Crystal, Symmetry, System, experimental value, Theory, Remark, Result
alpha-CrSr2O4, -, ↑↑↓ spin order, -, r2SCAN, -, mean density of states in a window of roughly ±0.4 eV centred on E_F 0.446 states/eV per atom; spin polarisation in the vicinity of the Fermi level 20.91 %; maximum spin magnetic moment on a single atom 1.798 μB; relative energy (ferromagnetic start = 0) 70.64 meV per Cr atom
HfZrTi2Pd4Cu4Ga4, I-42m, at 5 GPa, -, PBEsol, -, mean density of states in a window of roughly ±0.4 eV centred on E_F 0.416 states/eV per atom
Ti8C2N3, "C2/m, No. 12", -, -, v2-sregTM, -, mean density of states in a window of roughly ±0.4 eV centred on E_F 0.519 states/eV per atom
MnYbSb2, "P4/nmm, No. 129", "two-up, two-down spin sequence", "MnYbSb2 (orthorhombic Pnma): ordered moment 3.17 μB (single crystal, for Mn, single-crystal neutron diffraction)", BLYP, 4f moments left out, mean density of states in a window of roughly ±0.4 eV centred on E_F 0.612 states/eV per atom; maximum spin magnetic moment on a single atom 3.425 μB; energy difference ΔE with respect to the FM-initialised solution -48.53 meV per Mn atom
GaAl2Zn3Ir6, "Cmmm, No. 65", -, -, HSE12, -, mean density of states in a window of roughly ±0.4 eV centred on E_F 0.169 states/eV per atom
4Ha-tantalum diselenide, -, under biaxial strain of +4.5% in the (0001) plane, -, r2SCAN+rVV10, -, mean density of states in a window of roughly ±0.4 eV centred on E_F 0.702 states/eV per atom
NiGe4, P3121, -, -, WC, -, mean density of states in a window of roughly ±0.4 eV centred on E_F 0.380 states/eV per atom
VRe3S6Se2, "P3m1, No. 156", -, -, r2SCAN, -, mean density of states in a window of roughly ±0.4 eV centred on E_F 0.584 states/eV per atom; spin polarisation in the vicinity of the Fermi level 31.37 %; maximum spin magnetic moment on a single atom 0.859 μB
Al6Co5Ag, "Cmmm, No. 65", -, -, WC, -, mean density of states in a window of roughly ±0.4 eV centred on E_F 0.495 states/eV per atom; spin polarisation in the vicinity of the Fermi level 15.34 %; maximum spin magnetic moment on a single atom 0.478 μB
Mo3TiSe6Te2, "Imm2, No. 44", at 4 GPa, -, rev-vdW-DF2, -, mean density of states in a window of roughly ±0.4 eV centred on E_F 0.433 states/eV per atom
Mn2CaP2, "I4/mmm, No. 139", spin-restricted, -, PBEsol, -, mean density of states in a window of roughly ±0.4 eV centred on E_F 1.008 states/eV per atom; ΔE vs. FM start 51.92 meV per Mn atom
Sn9Si2C, P3m1, -0.8% uniaxial strain along [1-100], -, MS-B86bl, -, mean density of states in a window of roughly ±0.4 eV centred on E_F 0.202 states/eV per atom
C8H8O2Te2, "P-1, No. 2", at 3 GPa, -, LDA, -, mean density of states in a window of roughly ±0.4 eV centred on E_F 0.090 states/eV per atom
TiHf2O5, "Cmc21, No. 36", at 8 GPa, -, r2SCAN+D3(BJ), "doubtful: the cells may differ in a second way, such as a distortion that only some of them made, so their differences needn't come from the stated change", mean density of states in a window of roughly ±0.4 eV centred on E_F 0.261 states/eV per atom; spin polarisation in the vicinity of the Fermi level 52.52 %; maximum spin magnetic moment on a single atom 1.131 μB
Y5O7, "C2/m, No. 12", +1.5% [010] uniaxial strain, -, WC, -, mean density of states in a window of roughly ±0.4 eV centred on E_F 0.140 states/eV per atom
Al6MnLa, "P4/mmm, No. 123", antiferromagnetic order between adjacent (001) planes, -, MS-B86bl, -, mean density of states in a window of roughly ±0.4 eV centred on E_F 0.383 states/eV per atom; maximum spin magnetic moment on a single atom 2.778 μB